DFT results

formula & space group & system & measured & functional & remark & result \\
\hline
Lu₂C₃N₆ & R32, No. 155 & (10-10)-plane biaxial strain: +0.75% & unstrained Lu2C3N6 (R-3c): highest zone-centre phonon = 2080 cm⁻¹ (infrared) & DFT-PBEsol & without LO-TO splitting & highest zone-center phonon 2061 cm-1 \\
Cu3Au-type PdCu₃ & - & 4.5 GPa & - & MEAM (force field) & - & lowest optical phonon at the zone centre (negative if imaginary) 132.9 cm⁻¹ \\
Pb₅SnTe₆ & C2/m, No. 12 & (100)-plane biaxial strain: +0.75% & - & DFT-r2SCAN & - & energy relative to the unstrained cell 0.753 meV/atom; mean in-plane stress, positive in tension 0.465 GPa \\
Ga3AlSb4 & P-43m & at 4 GPa & - & PET-OMAD-S (machine-learned potential) & - & mean lattice thermal conductivity at 300 K 22.50 W/(m K); mean lattice thermal conductivity at 300 K with a single isotope of each element 23.06 W/(m K) \\
27R-SiC & - & -1% [0001] uniaxial strain & unstrained SiC (3C (zinc blende), F-43m): highest zone-centre phonon = 797.5 cm⁻¹ (292 K, FTIR reflectance) & DFT-PBEsol & without LO-TO splitting & highest zone-center phonon 955 cm-1 \\
Ca₂Ni₄B₄ON & Cmmm, No. 65 & - & - & DFT-r2SCAN & - & lowest optical phonon at the zone centre (negative if imaginary) 154.6 cm⁻¹ \\
Ti₂CO & R3m, No. 160 & - & - & LDA+U & - & calculated band gap 0.00 eV \\
RaMgPH & P3m1, No. 156 & (0001)-plane biaxial strain: -1% & - & r2SCAN+D3(BJ) & - & energy relative to the unstrained cell 1.668 meV/atom; mean in-plane stress, positive in tension -1.198 GPa \\
Fe₅Sn & Cmmm, No. 65 & - & - & DFT (LDA) & - & density of states within about 0.2 eV of the Fermi level 1.079 states/eV per atom; spin polarisation near the Fermi level -33.32 %; largest spin moment on one atom 2.469 μB \\
wurtzite BeO & P63mc & - & volume = 6.90 Å³/atom (diffraction) & PET-OMat-S (machine-learned potential) & - & volume 7.1 Å³/atom \\
Sc₃HfN₄ & Cmmm, No. 65 & - & - & DFT-PBEsol & - & bulk modulus 231 GPa \\
KBe₄As₃ & P4/mmm, No. 123 & - & - & MACE-MPA-0+D3(BJ) (machine-learned potential) & - & formation energy -0.22 eV/atom \\
NiMoO₃ & R-3, No. 148 & (0001)-plane biaxial strain: +1% & - & DFT-r2SCAN & - & lowest optical phonon at the zone centre (negative if imaginary) -250.4 cm⁻¹ \\
Mn₂FeAl & P4/mmm, No. 123 & cell parameters taken from Mn₂FeGa & - & HISS & doubtful: it relaxed to a cell whose proportions differ from the given one's by over 8% & density of states within about 0.2 eV of the Fermi level 0.247 states/eV per atom; spin polarisation near the Fermi level -5.27 %; largest spin moment on one atom 4.249 μB \\
VF5 & P4/n & at 1.5 GPa & - & rVV10 & without LO-TO splitting & highest zone-center phonon 738 cm-1 \\
KNa2Bi & Fm-3m & - & - & DFT-PBEsol & - & formation energy -0.40 eV/atom \\
ScAg₂In & Fm-3m, No. 225 & - & - & DFT-r2SCAN & - & density of states within about 0.2 eV of the Fermi level 0.372 states/eV per atom; mean Fermi velocity 6.444 10⁵ m/s; Drude plasma energy (mean over directions) 4.672 eV; resistivity times mean free path, ρλ (mean over directions) 15.02 10⁻¹⁶ Ω m² \\
Al₇InO₁₂ & Pm, No. 6 & - & - & r2SCAN+rVV10 & - & volume 10.9 Å³/atom \\
Ti3Mo3Sb2 & R32 & - & - & rVV10 & - & formation energy -0.22 eV/atom \\
Ti₂GaAl₃ & Cmmm, No. 65 & - & - & DFT (LDA) & - & volume 15.0 Å³/atom \\
Sr₂Sb₂O₂S₃ & C2/m, No. 12 & (001)-plane biaxial strain: +2.4% & - & DFT-PBEsol & - & lowest optical phonon at the zone centre (negative if imaginary) -63.04 cm⁻¹ \\
ZrSn₂Se₆ & P-3m1, No. 164 & - & - & rVV10 & - & formation energy -0.64 eV/atom \\
InGa₃P₂Sb₂ & Amm2, No. 38 & - & - & TASK & - & hole mass (harmonic mean over directions) 0.131 m_e \\
Mg3ZnO4 & Cmmm & +3.6% biaxial strain in the (001) plane & - & DFT-PBEsol & - & volume 10.0 Å³/atom \\
BaOsO₃ & Pm-3m, No. 221 & 4 GPa & - & BEEF-vdW & - & lowest optical phonon at the zone centre (negative if imaginary) 124.2 cm⁻¹ \\
Sn2Ge4SiC & Fmm2 & +2.4% uniaxial strain along [001], other dimensions held & - & SevenNet-0 (machine-learned potential) & doubtful: it relaxed to a cell whose proportions differ from the given one's by over 8%; without LO-TO splitting & highest zone-center phonon 518 cm-1 \\
InBNP & P3m1 & - & - & DFT-PBEsol & - & shear modulus (Hill average) 76.50 GPa; Young's modulus (Hill average) 193.3 GPa; elastic constant C11 250.7 GPa; elastic constant C12 71.27 GPa; elastic constant C13 55.71 GPa; elastic constant C33 370.6 GPa \\
Ca₂MgS₃ & P-3m1, No. 164 & - & - & DFT-r2SCAN & without LO-TO splitting & highest zone-center phonon 348 cm-1 \\
YHfIr₂ & P4/mmm, No. 123 & - & - & DFT-HSE06 & - & volume 18.6 Å³/atom \\
SnGeSi₆ & Cm, No. 8 & - & - & r2SCAN0 & - & volume 21.7 Å³/atom \\
CoPdNi₄ & P3m1, No. 156 & +1.2% [11-20] uniaxial strain & - & EAM (force field) & - & lowest optical phonon at the zone centre (negative if imaginary) 57.14 cm⁻¹ \\
CuInSnS₄ & I-4, No. 82 & - & - & DFT-PBEsol & - & shear modulus (Hill average) 19.13 GPa; Young's modulus (Hill average) 48.52 GPa; elastic constant C11 48.21 GPa; elastic constant C12 24.22 GPa; elastic constant C13 28.90 GPa \\